Computed values

rev-vdW-DF2 run on lead zinc oxide (PbZnO2) (P4mm, #99) finished: a-axis lattice constant = 4.009 angstrom, c = 4.073 angstrom, crystallographic density Dx = 7.726 g/cm³, mean nearest-neighbour (NN) spacing = 2.118 angstrom
DFT (PBE) run on gallium aluminum arsenide (GaAl5As6) (Pmm2, #25), (001) in-plane biaxial strain of -1.5% finished: a-axis lattice constant = 3.996 angstrom, length of lattice vector b = 11.99 angstrom, c = 5.807 angstrom, crystallographic density Dx = 3.902 g/cm³, mean nearest-neighbour (NN) spacing = 2.469 angstrom, smallest first-neighbour distance of arsenic = 2.468 angstrom
DFT (PBE) run on intermetallic Fe3Co5 (Pmm2, #25) finished: a-axis lattice constant = 2.823 angstrom, length of lattice vector b = 4.005 angstrom, c = 8.029 angstrom, crystallographic density Dx = 8.456 g/cm³, mean nearest-neighbour (NN) spacing = 2.425 angstrom
DFT (PBE) run on LiNbO3-type FeTiO3 finished: a-axis lattice constant = 5.115 angstrom, c = 13.82 angstrom, crystallographic density Dx = 4.827 g/cm³, mean nearest-neighbour (NN) spacing = 1.942 angstrom, smallest first-neighbour distance of iron = 2.055 angstrom, maximum distance from Fe to its first-shell neighbors = 2.119 angstrom [experiment: a = 5.124, c = 13.747 Å (LiNbO3-type, hexagonal setting, synchrotron powder XRD), density = 4.9 g/cm³ (wangdaodeite (LiNbO3 type))]
DFT-LDA run on cubic TiPbO3 (Pm-3m, #221) finished: a-axis lattice constant = 3.889 angstrom, crystallographic density Dx = 8.553 g/cm³, mean nearest-neighbour (NN) spacing = 2.106 angstrom [experiment: a = 3.96 Å (cubic perovskite); TiPbO3 (tetragonal, P4mm): density = 7.94 g/cm³ (calculated from crystal structure)]
DFT (PBEsol) run on ordered Hf0.25Zr0.25Ti0.5O2 (C222, #21), (001) in-plane biaxial strain of +0.75% finished: a-axis lattice constant = 5.532 angstrom, length of lattice vector b = 10.16 angstrom, c = 5.442 angstrom, crystallographic density Dx = 5.357 g/cm³, mean nearest-neighbour (NN) spacing = 1.983 angstrom, smallest first-neighbour distance of titanium = 1.974 angstrom
DFT (r2SCAN) run on titanium molybdenum chromium nitride (TiMo4Cr3N8) (P3m1, #156), pressurized to 6 GPa finished: a-axis lattice constant = 2.790 angstrom, c = 21.68 angstrom, crystallographic density Dx = 7.951 g/cm³, mean nearest-neighbour (NN) spacing = 2.082 angstrom, smallest first-neighbour distance of nitrogen = 2.018 angstrom, maximum distance from N to its first-shell neighbors = 2.199 angstrom
DFT (PBEsol) run on alpha-Sn2P2O7 (P2_1/c, #14), (001) in-plane biaxial strain of +3% finished: a-axis lattice constant = 5.360 angstrom, length of lattice vector b = 9.999 angstrom, c = 7.281 angstrom, crystallographic density Dx = 3.883 g/cm³, mean nearest-neighbour (NN) spacing = 1.648 angstrom, smallest first-neighbour distance of tin = 2.150 angstrom [experiment: unstrained Sn2P2O7 (phase not stated): density = 4.009 g/cm³ (amorphous powder)]
PBE+D3(BJ) run on ordered BiSbSe1.5Te1.5 (Cm, #8) finished: a-axis lattice constant = 15.02 angstrom, length of lattice vector b = 4.150 angstrom, c = 9.394 angstrom, crystallographic density Dx = 7.291 g/cm³, mean nearest-neighbour (NN) spacing = 2.831 angstrom, interaxial angle β in the conventional cell = 94.53 deg
DFT (PBEsol) run on tantalum vanadium oxide (TaVO5) (P2_1/m, #11), (001) in-plane biaxial strain of -1.2% finished: a-axis lattice constant = 3.866 angstrom, length of lattice vector b = 3.679 angstrom, c = 12.50 angstrom, crystallographic density Dx = 5.825 g/cm³, mean nearest-neighbour (NN) spacing = 1.805 angstrom, smallest first-neighbour distance of vanadium = 1.592 angstrom
DFT (PBEsol) run on β-Ga2Se3 (Cc, #9), (001) in-plane biaxial strain of -1.5% finished: a-axis lattice constant = 6.564 angstrom, length of lattice vector b = 11.49 angstrom, c = 6.671 angstrom, crystallographic density Dx = 5.240 g/cm³, mean nearest-neighbour (NN) spacing = 2.395 angstrom, smallest first-neighbour distance of selenium = 2.350 angstrom [experiment: Ga2Se3 (Cc): a = 6.661, b = 11.652, c = 6.649 Å (X-ray powder diffraction, on the paper's own axes)]
DFT (PBE) run on Li3AgC2O6 (C2/m), at 12 GPa finished: a-axis lattice constant = 8.417 angstrom, length of lattice vector b = 5.125 angstrom, c = 5.540 angstrom, crystallographic density Dx = 3.827 g/cm³, mean nearest-neighbour (NN) spacing = 1.555 angstrom, average distance from the Ag site to its 6 nearest neighbors = 2.387 angstrom